* cubic perovskite CsPbBr3, uniaxial [111] strain of -2.4%: r2SCAN computed lowest direct bandgap 1.962 eV
* B2 N1 P1 [#187], at 1.5 GPa: rSCAN computed lowest direct bandgap 0.581 eV
* Al1 Ba1 Ge1 H1 [#156]: HSE06 computed lowest direct bandgap 1.764 eV
* O2 Sn1 [#154]: PBE0 computed lowest direct bandgap 4.077 eV [experiment: O2 Sn1 (P42/mnm): band gap = 3.59 eV]
* Al2 As1 In2 Sb3 [#25], +1.6% (100) biaxial strain: HSE06 computed lowest direct bandgap 0.697 eV
* Ge1 O4 Zr1 [#115], constrained to the HfZrO4 lattice: GW (G₀W₀@LDA) computed lowest direct bandgap 0.734 eV
* CdS [P63mc], at 0.5 GPa: r2SCAN computed lowest direct bandgap 1.529 eV [experiment: CdS (zincblende, F-43m) at ambient pressure: band gap = 2.4 eV (300 K, direct)]
* zinc blende AlP [#216]: r2SCAN computed lowest direct bandgap 3.891 eV [experiment: smallest direct gap = 3.62 eV (zincblende, 298 K)]
* Ga1 N3 Sc2 [#71], constrained to the Sc2InN3 lattice: LAK computed lowest direct bandgap 2.269 eV
* N4 Pb1 Si2 [#11]: WC computed lowest direct bandgap 0.998 eV
* GaAl2N3 [Cm], Cm order with 44% unlike pairs: PBE0@PBE computed lowest direct bandgap 5.121 eV [experiment: GaAl2N3 (alloy, P63mc): band gap = 4.87 eV (film, optical transmittance and reflectance)]
* AsI3, sheet, +0.5% biaxial strain in its plane: WC computed lowest direct bandgap 2.299 eV
* Sc2S2Se [P-3m1]: optB88-vdW computed lowest direct bandgap 1.558 eV
* AlNbO4 [P-4m2]: B3LYP computed lowest direct bandgap 3.814 eV
* Hf1 O4 Zr1 [#11], +1% (001) biaxial strain: HSE06@PBE computed lowest direct bandgap 6.344 eV
* InAl2N3 [Cmc21]: HSE06@PBE computed lowest direct bandgap 2.664 eV
* Li8 O6 Pb1 [#148]: PBE computed lowest direct bandgap 2.734 eV
* O5 Ta2 [#8]: rSCAN computed lowest direct bandgap 3.196 eV [experiment: O5 Ta2 (Amm2): band gap = 4.0 eV (powder, diffuse reflectance)]
* Bi1 Sb1 Se3, two-dimensional structure, in-plane εxx = εyy = +1.2%: revPBE computed lowest direct bandgap 0.854 eV
* Cd1 Te2 Zn1 [#115], uniaxial [100] strain of -1%: HSE06@PBE computed lowest direct bandgap 1.661 eV
* Ag1 Sc1 Se2 [#160], constrained to the ScAgS2 lattice: PBE computed lowest direct bandgap 1.275 eV
* Lu1 O3 Y1 [#156]: PBE computed lowest direct bandgap 4.438 eV
* Al5InAs3P3 [P1], +2.4% uniaxial strain along [100]: PBE0@PBE computed lowest direct bandgap 2.953 eV
* Ge1 Mg1 N1 P1 [#156], uniaxial [11-20] strain of +2%: LAK computed lowest direct bandgap 2.712 eV